Simulation summary

Q: What does SCAN give for MnFe2Pt in P3m1 (same cell size and shape as MnFe2Co) (remark: doubtful)?
A: The calculated E_gap is 0.00 eV.

Q: What does DFT (LDA) give for PtNiGeSi in Pm (remark: doubtful: it includes the strain energy of another functional's geometry)?
A: The heat of formation is -0.54 eV per atom.

Task: estimate the hybrid DFT (HSE06) result for ordered PbTe0.5Se0.5 in Pmc2_1 (remark: doubtful: differences from other cells or methods may come from unequal k-meshes, smearings or other settings).
Answer: calculated E_gap 0.71 eV
In experiments on PbTe0.5Se0.5 (alloy, Fm-3m), the band gap is 0.3 eV (300 K, optical gap).

Task: estimate the DFT (PBE) result for GaBAsSb in R3m (remark: doubtful).
Answer: DOS within ~0.2 eV of EF 0.346 states/eV per atom

Task: estimate the DFT (PBEsol) result for Al3BSb2As2 in Pmm2.
Answer: atomic volume 23.3 Å3/atom

Q: What does DFT (PBE) give for ScCoH2 in Pmmm?
A: The magnetization M is 0.10 Bohr magnetons per atom.

Q: What does DFT (PBEsol) give for MnCoPt6 in P4mm (uniaxial strain ε = +1.5% along [100])?
A: The DOS within ~0.4 eV of EF is 1.126 states/eV per atom, the maximum local spin moment is 3.651 Bohr magnetons, the E(ε) − E(0) is 2.296 meV per atom and the uniaxial stress (tension positive) is 3.361 GPa.

Q: What does DFT (PBE) give for Sc2TaNbN4 in P3m1 (+1.2% biaxial strain in the (11-20) plane)?
A: The calculated E_gap is 0.00 eV.

Task: estimate the DFT (PBE) result for Ti3NiSi4 in Pmc2_1.
Answer: a 3.647 Å, cell length b 9.616 Å, lattice constant c 6.555 Å, calculated density 4.545 g/cm^3, average nearest-neighbor distance 2.441 Å and shortest bond length from Si to its first coordination sphere 2.381 Å

Q: What does DFT (PBEsol) give for GaAlO3 in Pm-3m?
A: The DOS within ~0.2 eV of EF is 0.454 states/eV per atom.

Task: estimate the DFT (LDA) result for Fe4CoMn2Ni in R3m.
Answer: calculated density 9.097 g/cm^3, average nearest-neighbor distance 2.334 Å, a 3.871 Å, lattice constant c 19.03 Å and average Mn-site bond length (14 nearest neighbors) 2.529 Å

Task: estimate the r2SCAN+D3(BJ) result for zinc-blende aluminum phosphide in F-43m (uniaxial strain ε = -4.5% along [110]).
Answer: lowest optical phonon frequency at Γ (imaginary shown as negative) 449.8 cm^-1